r2SCAN+rVV10 run on rhombohedral MnPSe3 in R-3 finished: linear pressure coefficient of E_g = -75.8 meV/GPa, calculated dE_g/d ln V = 1.81 eV, calculated rate of change of the minimum vertical gap with the natural logarithm of volume = 1.37 eV, normalized volume derivative of the magnetic moment, (V/M)(dM/dV) = 0.08, bulk modulus = 23.9 GPa [measured: bulk modulus = 35 GPa (powder, high-pressure XRD equation of state)]
r²SCAN run on monoclinic Sc2Pt2InAl3 in Cm finished: incompressibility = 120 GPa
r²SCAN run on tetragonal Ba2CuIO6 in I4/mmm finished: magnetic moment at the Cu site = 0.11 μB
r2SCAN+U run on Fe3O2F4 in C2 finished: avg. Bader charge (Fe) = 1.87 e, avg. Bader charge (O) = -1.22 e, avg. Bader charge (F) = -0.79 e
r²SCAN run on orthorhombic Ca2CuGa3 in Pmm2 finished: mean Ca Bader volume = 14.1 Å3, mean Cu Bader volume = 21.9 Å3, mean Ga Bader volume = 25.3 Å3
r²SCAN run on cubic MgAgGa4 in F-43m finished: intensity reflection coefficient at 450 nm = 83 %, intensity reflection coefficient at 550 nm = 74 %, intensity reflection coefficient at 633 nm = 85 %, intensity reflection coefficient at 650 nm = 86 %
r²SCAN run on tetragonal Li2LaAlO4 in I-42m finished: mean Li Bader volume = 3.0 Å3, mean La Bader volume = 18.2 Å3, mean Al Bader volume = 3.5 Å3, mean O Bader volume = 15.5 Å3
HSE run on MnHfO4 in P2/c finished: calculated E_g = 3.17 eV
r²SCAN run on monoclinic V2W5Mo5 in C2/m finished: rigidity modulus = 128 GPa, modulus of elasticity in tension = 334 GPa, transverse contraction ratio = 0.30, calculated density = 13.5 g/cc, bulk modulus = 281 GPa, A_U = 0.18
r2SCAN+rVV10 shifted to the HSE06 gap run on tetragonal Tl2SeBr2Cl4 in I4/mmm finished: energy at which direct absorption first reaches 1 per micrometre = 2.93 eV, calculated energy difference ΔE (absorption onset minus band gap) = 0.35 eV, energy at which direct absorption first reaches 10 per micrometre = 3.04 eV, direct contribution to the absorption coefficient at 589 nm = 0.00 per μm, limiting efficiency of a 0.5-micrometre-thick solar cell based on the direct absorption spectrum = 4.6 %
r2SCAN+rVV10 run on hexagonal BiTeI in P6_3mc finished: effective mass of conduction electrons within the a–b plane = 0.30 m_0, electron effective mass along c = 1.1 m_0
r²SCAN run on orthorhombic Sr2AuSi3 in Fmmm finished: absorption cross section per particle volume (C_abs/V) for a small sphere immersed in water, 400 to 700 nm = 10 μm²/μm³, absorption cross section per particle volume (C_abs/V) for a small sphere immersed in water, 700 to 1350 nm = 6.3 μm²/μm³
r²SCAN run on tetragonal BaIr4Ge6 in I-42m finished: product of resistivity and electron mean free path along the least favourable axis = 224 ×10⁻¹⁶ Ω m²
r²SCAN run on SrMnRuP2 in I-4m2 finished: avg. Bader charge (Sr) = 1.43 e, avg. Bader charge (Mn) = 0.75 e, avg. Bader charge (Ru) = -0.22 e, avg. Bader charge (P) = -0.98 e
r2SCAN+rVV10 run on Ra2AtBrF2 in P4mm finished: density of states effective mass for electrons = 0.26 m_0, conduction band effective density of states N_c at 300 K = 3.4e+18 per cm³, ΔE to next CB = 0.29 eV, effective mass (holes) = 1.9 m_0, valence band DOS mass = 4.3 m_0, N_v at 300 K = 2.2e+20 per cm³
r²SCAN run on orthorhombic Pd8AgAl2 in Immm finished: volume = 15.2 Å3/atom
r²SCAN run on Ti4GeSi in P4/mcc (remark: metallic, and in good metals electrons carry most of the heat) finished: bulk-to-shear modulus ratio = 1.37, longitudinal speed of sound = 7.44 km/s, S-wave velocity V_S = 4.53 km/s, mean acoustic wave velocity = 5.00 km/s, Debye temperature = 594 K, theoretical minimum κ_L = 1.5 W/m-K
r²SCAN run on orthorhombic Ag2Si2O5 in Pbcn finished: Si–O nearest-neighbor distance = 1.60 angstrom, Ag–O nearest-neighbor distance = 2.28 angstrom
r2SCAN + spin-orbit coupling run on monoclinic Li2Cu2ThSe4 in C2/m finished: hole-band spin splitting = 0.00 meV, valence-band linear Rashba/Dresselhaus spin-splitting coefficient = 0.00 eV Å, conduction-band spin splitting Δ_c = 0.00 meV, spin-splitting parameter α of the conduction band = 0.00 eV Å
r2SCAN+rVV10 run on hexagonal YInSeS in P-6m2 finished: incompressibility = 46 GPa
r2SCAN+rVV10 run on rhombohedral Rb3Tl3BaI8 in R-3m finished: formation energy = -1.35 eV/atom
r2SCAN+rVV10 shifted to the HSE06 gap run on monoclinic As5Te7I in Cm finished: n_∞ = 4.60, ε_∞ = 21.2, n at 589 nm = 5.23, birefringence in the long-wavelength limit = 0.532, double refraction for 589 nm light = 0.106, energy at which direct absorption first reaches 1 per micrometre = 0.85 eV
r2SCAN + spin-orbit coupling run on orthorhombic CsAlTiO4 in Imm2 finished: E_g (r2SCAN+SOC) = 4.50 eV
r2SCAN+rVV10 shifted to the HSE06 gap run on triclinic C2H2BClF3N in P-1 finished: n_∞ = 1.56, ε_∞ = 2.42, n at 589 nm = 1.57, birefringence in the long-wavelength limit = 0.130, double refraction for 589 nm light = 0.138, Abbe number = 59